Ru<sub>2</sub>Co<sub>3</sub>Al<sub>5</sub> (No. 123)
functional: DFT (PBEsol)
V/N: 12.1 Å3/atom

Sr<sub>3</sub>Ca<sub>3</sub>As<sub>4</sub>P<sub>2</sub> (No. 189)
functional: MACE-MPA-0 (machine-learned potential)
V/N: 27.8 Å3/atom

Ge2Sb2Se5 (P-3m1)
functional: r²SCAN+rVV10
V/N: 24.9 Å3/atom

Y3Cu3Al2In (Amm2)
functional: PET-OMat-S (machine-learned potential)
V/N: 19.8 Å3/atom

1T-hafnium diselenide (No. 164)
functional: rev-vdW-DF2
V/N: 24.8 Å3/atom

Co3Pt2NiSi3 (P3m1)
functional: r2SCAN meta-GGA
V/N: 13.1 Å3/atom

orthorhombic LaInO3 (Pnma)
functional: SevenNet-l3i5 (machine-learned potential)
V/N: 14.5 Å3/atom
lab value: volume = 13.97 Å³/atom (295 K, diffraction)

V<sub>2</sub>Ni<sub>13</sub> (No. 2)
functional: DFT (PBEsol)
V/N: 10.6 Å3/atom

CaCu<sub>4</sub>P<sub>2</sub> (No. 136)
functional: r2SCAN meta-GGA
V/N: 14.2 Å3/atom

titanium dioxide-II (No. 60)
functional: SevenNet-l3i5+D3(BJ) (machine-learned potential)
V/N: 10.3 Å3/atom
lab value: TiO2 (P42/mnm): volume = 10.41 Å³/atom (diffraction)

A15 Nb3Al (Pm-3n)
functional: SevenNet-l3i5 (machine-learned potential)
V/N: 17.7 Å3/atom

MgSc<sub>2</sub>Si<sub>2</sub> (No. 127)
functional: PET-OMat-S (machine-learned potential)
V/N: 18.7 Å3/atom

Zr<sub>3</sub>GaO (No. 63)
functional: r2SCAN meta-GGA
V/N: 17.0 Å3/atom

Pb<sub>4</sub>SnS<sub>4</sub>Se (No. 107)
functional: r2SCAN meta-GGA
V/N: 26.8 Å3/atom

HfTi3S8 (R-3m)
functional: DFT (PBEsol)
V/N: 19.5 Å3/atom

Rb<sub>2</sub>TlAs (No. 38)
functional: r2SCAN meta-GGA
V/N: 40.0 Å3/atom